phenacite-type Ge3N4 (0001) surface, film 7.7 angstroms in thickness
functional: HSE06@PBE
ionization energy: 6.8 eV

Pb3SnSeTe3 (110) surface (No. 123), film 16.1 angstroms in thickness
functional: PBE
ionization energy: 4.2 eV

HT-clinoenstatite MgSiO3 (001) surface, film 5.0 angstroms in thickness
functional: PBEsol+D3(BJ)
ionization energy: 5.8 eV

Sn2GeS2Se4 (No. 8), two-dimensional (2D) nanosheet, 2L
functional: HSE06@PBE
remark: doubtful
ionization energy: 6.1 eV

HfSSe, sheet
functional: SCAN
ionization energy: 6.1 eV

LuAuSn intermetallic, (110)-oriented film, thickness of about 7 Å, with substitution of the outermost Au by Zn
functional: PBE
ionization energy: 4.1 eV

antifluorite Li2Se (Fm-3m), (110) surface, 12.8 Å film
functional: PBE
ionization energy: 5.3 eV

zinc-blende SiGe (110) surface, H-capped slab of thickness 6.0 Å
functional: LDA
ionization energy: 4.5 eV

InAlSe2 (indium aluminum selenide), two-dimensional (2D) nanosheet
functional: PBE
ionization energy: 5.7 eV

AgNO2 (No. 44), two-dimensional (2D) nanosheet, 3L
functional: r2SCAN+D3(BJ)
ionization energy: 6.5 eV

Mo3S5Se (Cm), sheet, 2 layers
functional: PBE+D3(BJ)
remark: doubtful
ionization energy: 5.5 eV

MgO (magnesium oxide) (No. 225), (001) surface, film 4.3 angstroms in thickness
functional: PBE
ionization energy: 5.3 eV
experiment: MgO (Fm-3m): ionisation energy 6.7 eV (MIES)

WMo2S6 (tungsten molybdenum sulfide) (No. 8), two-dimensional (2D) nanosheet, 1 ML
functional: PBEsol
ionization energy: 5.9 eV

Cd3SeTe2 (100) surface (No. 119), film 9.0 angstroms in thickness
functional: AM05
ionization energy: 5.2 eV

Ge6TeS5, sheet
functional: PBE
ionization energy: 4.6 eV

Al2PAs (11-20) surface (No. 160), film 9.9 angstroms in thickness
functional: PBE+D3(BJ)
ionization energy: 5.6 eV

LaAgO2 (lanthanum silver oxide) (No. 194), (11-20) surface, film 9.6 angstroms in thickness
functional: r²SCAN
ionization energy: 4.2 eV

SnO2 (tin oxide) (No. 152), (0001) surface, film 8.3 angstroms in thickness
functional: PBE
ionization energy: 7.6 eV
experiment: SnO2 (rutile, P42/mnm): ionisation energy 8.5 eV

SiSn (F-43m), (110) surface, 6.4 Å film, hydrogen-capped
functional: LDA
ionization energy: 4.7 eV

Al3PAs2 (11-20) surface (No. 156), film 8.0 angstroms in thickness
functional: PBE
ionization energy: 5.5 eV

WMoTe4 (tungsten molybdenum telluride) (No. 12), two-dimensional (2D) nanosheet, 1 ML
functional: rev-vdW-DF2
ionization energy: 5.0 eV

Au2O3 (gold oxide) (No. 43), (010) surface, film 9.6 angstroms in thickness
functional: PBEsol
ionization energy: 6.6 eV

Li2PdO2 (lithium palladium oxide) (No. 71), (010) surface, film 5.7 angstroms in thickness
functional: PBE
ionization energy: 4.2 eV

Sb4Se3Te3 (C2/m), (010) surface, 8.3 Å film
functional: PBEsol
ionization energy: 4.9 eV